LaOPZn (Pmmn, orthorhombic), neutral O(i) center, +0.5% biaxial strain in the (100) plane of the ordered structure, 32-atom supercell by DFT-PBE => calculated widest DOS gap near the Fermi level E_F 0.538 eV, calculated highest occupied to lowest unoccupied eigenvalue gap 0.538 eV; vs observed: undoped LaOPZn (P4/nmm): band gap = 1.5 eV (approximate)
CdZnSeTe (P3m1) by DFT-PBE => calculated widest DOS gap near the Fermi level E_F 0.621 eV, calculated highest occupied to lowest unoccupied eigenvalue gap 0.621 eV
ordered Hf0.25Ti0.75O2 (Cm, monoclinic) by DFT-r2SCAN => calculated widest DOS gap near the Fermi level E_F 3.329 eV, calculated highest occupied to lowest unoccupied eigenvalue gap 3.329 eV
ordered Mo0.5W0.5Te2 (P-1, triclinic), neutral V(Te) center (site 3 of 4), periodic cell with 24 atoms by rVV10 => calculated widest DOS gap near the Fermi level E_F 0.347 eV, calculated highest occupied to lowest unoccupied eigenvalue gap 0.347 eV
3C-CSi (F-43m, cubic), N(C) center, 1-in-16 replacement by DFT-PBE => calculated widest DOS gap near the Fermi level E_F 1.185 eV, calculated highest occupied to lowest unoccupied eigenvalue gap 0.000 eV; vs observed: undoped CSi (3C, F-43m): band gap = 2.36 eV (300 K)
ordered Hf0.75Zr0.25O2 (I-42m, tetragonal) by HSE06@PBE => calculated widest DOS gap near the Fermi level E_F 6.408 eV, calculated highest occupied to lowest unoccupied eigenvalue gap 6.408 eV
ordered MoS1.75Se0.25 (P3m1, trigonal) by DFT (LDA) => calculated widest DOS gap near the Fermi level E_F 0.574 eV, calculated highest occupied to lowest unoccupied eigenvalue gap 0.574 eV
Ga2AlP3 (P3m1), neutral Al vacancy, 24-atom cell by DFT-PBE (remark: doubtful: the moment doesn't fit the electron count, so bands are partly filled on this k-mesh) => calculated widest DOS gap near the Fermi level E_F 1.292 eV, calculated highest occupied to lowest unoccupied eigenvalue gap 0.000 eV
C4Si (R3m, rhombohedral), neutral V(C) center (site 7 of 8), periodic cell with 40 atoms by PBE+D3 => calculated widest DOS gap near the Fermi level E_F 0.291 eV, calculated highest occupied to lowest unoccupied eigenvalue gap 0.000 eV
ordered In0.5Ga0.5S (P-6m2, hexagonal), P(S) center (next to 3 Ga), 6.25% P-doped by DFT-PBE (remark: doubtful: the moment doesn't fit the electron count, so bands are partly filled on this k-mesh) => calculated widest DOS gap near the Fermi level E_F 0.700 eV, calculated highest occupied to lowest unoccupied eigenvalue gap 0.000 eV
AsCa2Cl (P3m1, trigonal), neutral V(Cl) center, periodic cell with 36 atoms by DFT-r2SCAN => calculated widest DOS gap near the Fermi level E_F 0.721 eV, calculated highest occupied to lowest unoccupied eigenvalue gap 0.612 eV
ordered Ga0.5Al1.5O3 (R3, rhombohedral) by DFT (LDA) => calculated widest DOS gap near the Fermi level E_F 5.084 eV, calculated highest occupied to lowest unoccupied eigenvalue gap 5.084 eV; vs observed: Ga0.5Al1.5O3 (alloy, R-3c): band gap = 7.88 eV (film, XPS energy-loss onset)